Calculated properties

HfTi2Ga2 in P4/mbm by DFT-r2SCAN → formation energy -0.5 eV per atom
CaPdBi in F-43m by PET-OMat-S (machine-learned potential) → formation energy -0.7 eV per atom
rhombohedral Ca2LaBiO6 in R-3 by SevenNet-l3i5 (machine-learned potential) → formation energy -2.4 eV per atom
triclinic Fe4Co6NiPd5 in P-1 by MACE-MPA-0 (machine-learned potential) → formation energy 0.1 eV per atom
orthorhombic LaAuIn in Pnma by PET-OMAD-S (machine-learned potential) → formation energy -0.8 eV per atom
hexagonal Mg6MnGa2 in P-62m by MS1 (remark: not the ground state; doubtful: it includes the strain energy of another functional's geometry) → formation energy 0.0 eV per atom
monoclinic HfPt2S2Se4 in C2/m, isolated sheet, 1 layer by r²SCAN+D3(BJ) → formation energy -0.8 eV per atom
V2Pt3 in I4/mmm by r²SCAN+SOC (remark: doubtful: it includes the strain energy of another functional's geometry) → formation energy -0.6 eV per atom
tetragonal MgZr2Ir3 in P4/mmm by r²SCAN+SOC → formation energy -0.8 eV per atom
orthorhombic TaIrGe in Pnma by DFT-PBEsol → formation energy -0.5 eV per atom
NaGaTe2 in I-42d by DFT (LDA) (remark: doubtful: it includes the strain energy of another functional's geometry) → formation energy -0.5 eV per atom
Mo2BC in Cmcm by MACE-MPA-0 (machine-learned potential) → formation energy -0.3 eV per atom
monoclinic BaN3Cl in P2_1/m by DFT (LDA) (remark: doubtful: it includes the strain energy of another functional's geometry) → formation energy -1.2 eV per atom
Li4AlGa3Se8 in I-4m2 by DFT-PBEsol → formation energy -0.9 eV per atom
hexagonal NaICl2 in P6_3/mmc by PET-OMAD-S (machine-learned potential) → formation energy -1.0 eV per atom
stibnite Sb2S3 in Pnma by TPSS (remark: doubtful: it includes the strain energy of another functional's geometry) → formation energy -0.3 eV per atom [observed: formation enthalpy = -36 kcal/mol, or -0.312 eV/atom (298 K)]
orthorhombic Na3Ba2SrAsSb2 in Amm2 by DFT-HSE06 → formation energy -1.0 eV per atom
tetragonal AlBSb2 in I-42d by DFT-HSE06 → formation energy 0.3 eV per atom
tetragonal WPt4 in I4/m by DFT-HSE06 (remark: doubtful: it includes the strain energy of another functional's geometry) → formation energy -0.3 eV per atom
orthorhombic RuB2 in Pmmn by MS0 (remark: doubtful: it includes the strain energy of another functional's geometry) → formation energy -0.2 eV per atom
SrPdZn in Pnma by optB88-vdW (remark: doubtful: it includes the strain energy of another functional's geometry) → formation energy -0.6 eV per atom
orthorhombic MgAgLa4HgSn in Pmmm by OFR2 → formation energy -0.4 eV per atom
orthorhombic Ag2C2N2TeS in Pmn2_1 by DFT-PBEsol → formation energy 0.4 eV per atom
Cr2Co5Ni in I4/mmm by PET-OMat-S (machine-learned potential) → formation energy 0.0 eV per atom
hexagonal Ba2Cu6P3 in P-62m by DFT-PBEsol → formation energy -0.5 eV per atom
ZrFe4SiGe in Cmmm by DFT-PBEsol → formation energy -0.5 eV per atom
orthorhombic As2Se3 in Pnma by PET-OMat-S+D3(BJ) (machine-learned potential) → formation energy -0.1 eV per atom [observed: As2Se3 (phase not stated): formation enthalpy = -102.51 kJ/mol (single crystal, 298.15 K)]
trigonal Pt2Al3 in P-3m1 by DFT-PBEsol → formation energy -1.0 eV per atom [observed: formation enthalpy = -475 kJ/mol, or -0.9846 eV/atom (quoted from the de Boer and Pretorius compilations)]
monoclinic CaGeO3 in C2/c by DFT-PBEsol → formation energy -2.4 eV per atom [observed: CaGeO3 (triclinic, P-1): formation enthalpy = -1285.3 kJ/mol, or -2.6642 eV/atom (298 K)]
tetragonal WRu3Si2 in P4/mmm by rev-vdW-DF2 (remark: doubtful: it includes the strain energy of another functional's geometry) → formation energy -0.4 eV per atom
tetragonal Mg2Ir2Si in P4/mbm by DFT-r2SCAN → formation energy -0.6 eV per atom
orthorhombic Au3AgSn2 in Cmcm by DFT-HSE06 (remark: doubtful: it includes the strain energy of another functional's geometry) → formation energy 0.0 eV per atom